1. RbNdTe2 (space group R-3m): GGA-PBEsol theoretical band gap 0.00 eV
2. wurtzite CdSe (space group P63mc): HSE06@PBE theoretical band gap 1.47 eV [lab value: band gap = 1.7 eV (hexagonal)]
3. Hf2MoCN2 (space group P3m1), keeping the Ti2MoCN2 lattice: GGA-PBEsol theoretical band gap 0.00 eV
4. aragonite-type lead carbonate, under biaxial strain of +2% in the (001) plane, other dimensions fixed: r2SCAN+rVV10 theoretical band gap 3.74 eV [lab value: unstrained PbCO3 (Pnma): band gap = 4.4 eV]
5. Ge8S3Se2Te3 (space group C2/m), under 3 GPa: PBE0 theoretical band gap 0.69 eV
6. SnSiC2 (space group P3m1): GGA-PBE theoretical band gap 1.11 eV
7. beta-lead fluoride, (111) biaxial strain, ε = +3%: HSE06@PBE theoretical band gap 5.68 eV [lab value: unstrained PbF2 (Fm-3m): band gap = 5.84 eV (298 K, reflectance)]
8. Cs2ClBr (space group P4mm): PBE0@PBE theoretical band gap 6.33 eV
9. MnPd3B2C2 (space group P-6m2): LDA theoretical band gap 0.00 eV
10. Mn2SeTe (space group P-6m2), under biaxial strain of +1.6% in the (0001) plane, other dimensions fixed: GGA-PBE theoretical band gap 0.00 eV [lab value: Mn2SeTe (alloy, P63mc): band gap = 2.7 eV (film, UV-visible optical transmission)]
11. Ga4ScAlN6 (space group Cm), -1.2% uniaxial strain along [001]: r²SCAN theoretical band gap 2.90 eV
12. CdMnTe2 (space group P4/mmm): GGA-PBEsol (remark: not the ground state) theoretical band gap 0.00 eV [lab value: CdMnTe2 (alloy, F-43m): band gap = 2.1 eV (293 K, optical absorption edge)]
13. wurtzite cadmium telluride: LDA theoretical band gap 0.44 eV [lab value: CdTe (P63mc): band gap = 1.47 eV (film, UV-Vis absorption)]
14. SrAg2O2 (space group I41/amd): GGA-PBEsol theoretical band gap 1.51 eV
15. Ca5As3H (space group P63/mcm), +2% biaxial strain in the (0001) plane: GGA-PBE theoretical band gap 0.42 eV
16. PtSe2, sheet: PW91 theoretical band gap 1.42 eV